{"formula": "SrGeTeS6", "sg": "P312, #149", "xc": "PBE", "V/N [Å3/atom]": 25.5}
{"formula": "Si2GeSn", "sg": "P3m1, #156", "xc": "PET-OMat-S (machine-learned potential)", "V/N [Å3/atom]": 24.4}
{"formula": "Sc3V3Tl2C2", "sg": "P-4m2", "case": "-1% biaxial strain in the (110) plane", "xc": "PBE", "V/N [Å3/atom]": 16.0}
{"formula": "Ge2N2O", "sg": "Cmc21", "case": "-0.5% biaxial strain in the (001) plane", "xc": "PBEsol", "V/N [Å3/atom]": 13.7, "lab value": "unstrained Ge2N2O (Cmc21): volume 13.68 Å³/atom (diffraction)"}
{"formula": "fcc Co", "case": "uniaxial strain ε = +1% along [111]", "xc": "LDA", "V/N [Å3/atom]": 10.1, "lab value": "unstrained Co (Fm-3m): volume 11.13 Å³/atom (diffraction)"}
{"formula": "SnGaB2", "sg": "R-3m, #166", "case": "pressure: 7.5 GPa", "xc": "CHGNet 0.3.0 (machine-learned potential)", "V/N [Å3/atom]": 13.2}
{"formula": "In2YKAs2", "sg": "Pmm2, #25", "case": "pressure: 3 GPa", "xc": "PET-OMat-S (machine-learned potential)", "V/N [Å3/atom]": 26.5}
{"formula": "NbHfPb2O6", "sg": "P4/mmm, #123", "xc": "SevenNet-l3i5 (machine-learned potential)", "V/N [Å3/atom]": 14.2}
{"formula": "MoW2S6O3", "sg": "Cmmm, #65", "case": "pressure: 2 GPa", "xc": "PBEsol", "V/N [Å3/atom]": 22.1}
{"formula": "merenskyite (PdTe2)", "xc": "LDA", "V/N [Å3/atom]": 23.5, "lab value": "volume 23.90 Å³/atom (113 K, diffraction)"}
{"formula": "ZnCs2SeSO6", "sg": "R3m, #160", "xc": "PBE+D3(BJ)", "V/N [Å3/atom]": 17.7}
{"formula": "CuLi3B4C4", "sg": "P2/m, #10", "case": "uniaxial strain ε = -1.5% along [001]", "xc": "PBE", "V/N [Å3/atom]": 8.0}